First-principles data

| formula | space group | system | method | remark | result | measured |
|---|---|---|---|---|---|---|
| Pb3MgO | Pm-3m | - | DFT (PBEsol) | - | volume per atom 24 Å3/atom | - |
| RbCdBiBr6 | P312 | on the lattice of CsCdBiBr6 | DFT (r2SCAN) | - | bulk modulus B 9 GPa | - |
| tetragonal Ta₂CrCu | P4/mmm | - | HISS | - | DOS near EF (about ±0.2 eV) 0.646 states/eV per atom; Fermi velocity averaged over the Fermi surface 3.788 10⁵ m/s; Voigt–Reuss–Hill shear modulus 55.89 GPa; Young's modulus (Voigt–Reuss–Hill average) 154.3 GPa; elastic stiffness c11 351.0 GPa; elastic stiffness c12 161.4 GPa | - |
| CsCdCoH6 | P312 | at 9 GPa | MN12-L | doubtful | mh* (harmonic average over directions) 1.762 m₀ | - |
| monoclinic In₅GaSe₆ | Cm | (001) in-plane biaxial strain of -1% | PET-OMAD-S+D3(BJ) (machine-learned potential) | - | elastic strain energy 1.497 meV atom⁻¹; mean in-plane normal stress in the tension-positive convention -0.912 GPa | - |
| VCo3 | P63/mmc | -3% biaxial strain in the (10-10) plane | HISS | - | calculated electronic band gap 0.0 eV | - |
| orthorhombic RePd₅ | Cmmm | (001) in-plane biaxial strain of -1.2% | PET-OMat-S (machine-learned potential) | - | volume per atom 15 Å3/atom | - |
| BaSr2Lu2O6 | I4/mmm | - | DFT (PBEsol) | - | calculated electronic band gap 2.3 eV | - |
| tetragonal NiCuAl₂ | P4/mmm | (001) in-plane biaxial strain of +2% | optB88-vdW | - | volume per atom 13 Å3/atom | - |
| trigonal Ce₂GeCl₂ | P3̄m1 | - | MS1 | - | magnetization M 0.4 Bohr magnetons per atom | - |
| Na2AlGaSSe3 | P1 | - | r²SCAN0 | - | calculated minimum direct energy gap 4.478 eV | - |
| rhombohedral LaPdCuCd | R3m | - | LDA (VWN) | - | DOS near EF (about ±0.2 eV) 0.567 states/eV per atom; Fermi velocity averaged over the Fermi surface 5.031 10⁵ m/s | - |
| SrSnS3 | Pm-3m | - | vdW-DF2 | - | DOS near EF (about ±0.2 eV) 0.606 states/eV per atom; Voigt–Reuss–Hill shear modulus 20.48 GPa; Young's modulus (Voigt–Reuss–Hill average) 53.12 GPa; elastic stiffness c11 90.29 GPa; elastic stiffness c12 20.31 GPa; elastic stiffness c44 14.08 GPa | - |
| tetragonal Tl₂AsBi | I4̄2d | - | DFT (PBEsol) | - | ΔEf 0.2 eV atom⁻¹ | - |
| Ba2SrTlO | P4/mmm | - | MACE-MPA-0 (machine-learned potential) | without LO-TO splitting | highest-frequency Γ mode without LO–TO splitting 189 1/cm | - |
| trigonal Pr₂O₂Te | P3̄m1 | - | DFT (r2SCAN) | doubtful: the cell isn't fully relaxed | volume per atom 21 Å3/atom | Pr2O2Te (I4/mmm): volume 21.16 Å³/atom (diffraction) |
| tetragonal TeO₂ | P4̄2₁m | - | r²SCAN+D3(BJ) | doubtful | volume per atom 17 Å3/atom | TeO2 (P41212): volume 14.70 Å³/atom (diffraction) |
| B20 RuSi | - | - | PBEsol+DMFT | - | long-time d-shell moment in the paramagnet (maximum over sites) 0.032 μ_B; maximum instantaneous local moment of a d shell 1.419 μ_B | - |
| orthorhombic RbHg₂AlTe₄ | I222 | - | DFT (PBEsol) | - | electron effective mass m* 0.21 m₀ | - |
| Al3GaO4 | C2 | - | MS2 | doubtful | electron effective mass m* 0.91 m₀ | - |
| tetragonal FeMoSe₄Cl | P4/nmm | - | sX-LDA | - | calculated electronic band gap 0.0 eV | - |
| tetragonal Fe₉Co₂Pd | P4/mmm | - | DFT (PBEsol) | - | volume per atom 11 Å3/atom | - |
| Ag13In3 | Amm2 | - | hybrid DFT (HSE06) | - | DOS near EF (about ±0.4 eV) 0.261 states/eV per atom | - |
| tetragonal PtNiAl₂ | I4̄m2 | - | DFT-LDA | without LO-TO splitting | highest-frequency Γ mode without LO–TO splitting 392 1/cm | - |